Simulation summary

In1 Pd2 Pt1 [P4/mmm]
functional: SCAN
calculated band gap: 0.00 eV

As1 In2 N1 [P4/mmm]
functional: rev-vdW-DF2
density of states N(E) averaged over approximately EF ± 0.4 eV: 0.473 states/eV per atom

Ba2CuAgCd2S5 [Cm], +0.75% biaxial strain in the (001) plane
functional: TASK
calculated minimum direct band gap: 1.890 eV

Ti2TaBi [P4/mmm]
functional: LAK
mean atomic volume: 19.6 Å3/atom

Co3 N1 Pd1 [Pm-3m]
functional: DFT-LDA
magnetization M: 1.02 μB/atom

CaCdO2 [R-3m]
functional: vdW-DF-cx
calculated band gap: 1.86 eV
lab value: Cd0.5Ca0.5O (alloy, Fm-3m): optical gap = 2.83 eV

Mg2 S3 Te1 Zn2 [Cmmm]
functional: PET-OMat-S (machine-learned potential)
lowest optical-branch frequency at the BZ center (negative for an imaginary mode): -113.1 cm-1

Rh1 Sb1 Se1 [P213]
functional: r2SCAN+SOC
mean atomic volume: 20.1 Å3/atom

Bi1 Ca1 [P63/mmc], -1.6% (0001) biaxial strain
functional: r2SCAN meta-GGA
density of states N(E) averaged over approximately EF ± 0.2 eV: 0.335 states/eV per atom
average Fermi velocity: 8.022 10⁵ m/s
average in-plane normal stress (+ tensile, − compressive): -1.431 GPa

C1 Ge2 Si2 Ta1 [Imm2]
functional: HSE06 hybrid DFT
calculated band gap: 0.00 eV

CaLa2TiO6 [C2/m]
functional: HSE06 hybrid DFT
mean atomic volume: 13.5 Å3/atom

chalcopyrite CuInS2 [I-42d], -3% (001) biaxial strain
functional: r2SCAN meta-GGA
mean atomic volume: 20.7 Å3/atom
lab value: unstrained CuInS2 (I-42d): volume = 21.22 Å³/atom (diffraction)